Calculated properties

crystal; symmetry; case; functional; remark; mean atomic volume [Å³/atom]; experimental value
MgLa2GeO6; R-3; -; PBE0; -; 12; -
Zn3In; P63/mmc; -; PET-OMat-S (machine-learned potential); -; 18; -
Cu2Ga2SeS3; C2; -; DFT-PBEsol; -; 19; -
Bi2O3; R-3c; -; PET-OMat-S+D3(BJ) (machine-learned potential); -; 16; Bi2O3 (P-421c): volume 16.88 Å³/atom (diffraction)
SnSi5; Imm2; uniaxial strain ε = -1.5% along [001]; PET-OMAD-S (machine-learned potential); -; 22; -
zeta′-Au5Sn; -; under 20 GPa; vdW-DF-cx; -; 16; Au5Sn (R32) at ambient pressure: volume 17.88 Å³/atom (diffraction)
HfNF; R-3m; -; r²SCAN+rVV10+SOC; -; 11; -
MgNi2Al; Fm-3m; -; hybrid DFT (HSE06); -; 13; -
Y2Mn4Sn3Si; Amm2; -; DFT-PBEsol; not the ground state; 19; -
L12 Mn3Pt; Pm-3m; uniaxial strain ε = -1.2% along [110]; DFT-PBEsol; doubtful; 12; unstrained Mn3Pt (Pm-3m): volume 14.08 Å³/atom (diffraction)
K2AcSbS4; P2/m; -; mBEEF; -; 29; -
tetragonal zircon BiVO4; -; -; DFT (LDA); -; 14; volume 14.63 Å³/atom (diffraction)
ScRhFeCd; F-43m; -; r²SCAN+rVV10; -; 16; -
TaNbAu3; Cmcm; -; DFT (r2SCAN); -; 17; -
Ga3Al3P2As4; P3m1; -; DFT (LDA); -; 21; -
W3S8O; Cmmm; at 2 GPa; hybrid DFT (HSE06); -; 25; -
MoNi2; Cmcm; -; OFR2; -; 12; -
MgZnSn2As4; I-4; -; DFT-PBEsol; -; 26; -
TiNiIrAl; F-43m; under 8 GPa; BEEF-vdW; -; 13; -
WNi2; Immm; -; SevenNet-l3i5 (machine-learned potential); -; 12; -
InAuAs2; P2/m; -; DFT (r2SCAN); -; 22; -
Sr2Mn3As2O2; I-4m2; -; MACE-MPA-0 (machine-learned potential); -; 20; -
CaTiF6; Fm-3m; uniaxial strain ε = +2% along [110]; DFT (r2SCAN); -; 18; unstrained CaTiF6 (R-3m): volume 16.99 Å³/atom (diffraction)
MgCd5Pt4Au2; I4/mmm; -; DFT (r2SCAN); -; 17; -